Computed values

| formula | space group | functional | mean atomic volume [Å³ per atom] | experiment |
|---|---|---|---|---|
| ZrCaO3 | Imma | r2SCAN | 13.1 | ZrCaO3 (Pm-3m): volume 12.99 Å³/atom (diffraction) |
| ZnBeSe2 | P3m1 | PBE | 20.4 | - |
| bcc Mo | - | PBE | 15.8 | volume 15.59 Å³/atom (diffraction) |
| Cd3SeTe2 | I-4m2 | SevenNet-0 (machine-learned potential) | 34.2 | - |
| MnNa6Cl8 | Fm-3m | LDA | 21.6 | volume 23.59 Å³/atom (diffraction) |
| BiLiPd2 | Fm-3m | SevenNet-l3i5 (machine-learned potential) | 17.7 | - |
| Na3LiH4 | Pm-3m | r2SCAN | 12.5 | - |
| ordered Sb2S1.5Se1.5 | Pm | LDA | 24.7 | - |
| TaMo4 | I4/m | EAM (force field) | 16.0 | - |
| HgCdAsI | R3m | MACE-MPA-0 (machine-learned potential) | 35.5 | - |
| CrSi2-type NbGe2 | - | CHGNet 0.3.0 (machine-learned potential) | 16.5 | - |
| LaMg2 | I4_1/amd | PBE | 28.2 | LaMg2 (Fd-3m): volume 28.49 Å³/atom (295 K, diffraction) |
| AlB3P4 | P-43m | PET-OMat-S (machine-learned potential) | 14.0 | - |
| Sb2Te3 | R-3m | PET-OMat-S+D3(BJ) (machine-learned potential) | 31.9 | volume 31.24 Å³/atom (diffraction) |
| ZrCoH3 | Cmcm | PBEsol | 7.6 | - |
| NiCoAsP | Pmm2 | PBEsol | 12.8 | - |
| AlGa3Zn2O8 | R-3m | SevenNet-l3i5+D3(BJ) (machine-learned potential) | 10.3 | - |
| CdCl2-type CoCl2 | R-3m | r2SCAN+rVV10 | 20.5 | volume 21.09 Å³/atom (diffraction) |
| ReMoS4 | C2/m | PBE+D3(BJ) | 17.0 | - |
| Sr2HfZrO6 | P4/mmm | MACE-MPA-0 (machine-learned potential) | 14.5 | - |
| ordered Ta0.5Nb0.5B | Amm2 | PBEsol | 11.1 | - |
| TiSi2-type TiGe2 | - | rev-vdW-DF2 | 16.5 | volume 15.97 Å³/atom (diffraction) |
| Cd2RbCsBr6 | Fm-3m | PBE+D3(BJ) | 33.7 | - |
| Bi4S5Te | C2/m | PBE+D3(BJ) | 26.8 | - |
| Cd4H5F3 | P-43m | rSCAN | 11.8 | - |
| Cd2Zn3S3Se2 | Cm | PBE | 23.7 | - |
| hexagonal diamond Si | P6_3/mmc | PET-MAD-S 1.6 (machine-learned potential) | 20.2 | Si (Fd-3m): volume 20.02 Å³/atom (298 K, diffraction) |
| ZrGeSi4O12 | C222 | r2SCAN | 15.7 | - |
| WMoNa4O8 | F-43m | optB88-vdW | 13.7 | - |
| hcp Mg | P6_3/mmc | LDA | 21.6 | volume 23.24 Å³/atom (diffraction) |
| Al2GaSrAs | P3m1 | r2SCAN | 23.4 | - |
| InAs | Pa-3 | PET-OMat-S+D3(BJ) (machine-learned potential) | 25.8 | InAs (F-43m): volume 27.79 Å³/atom (diffraction) |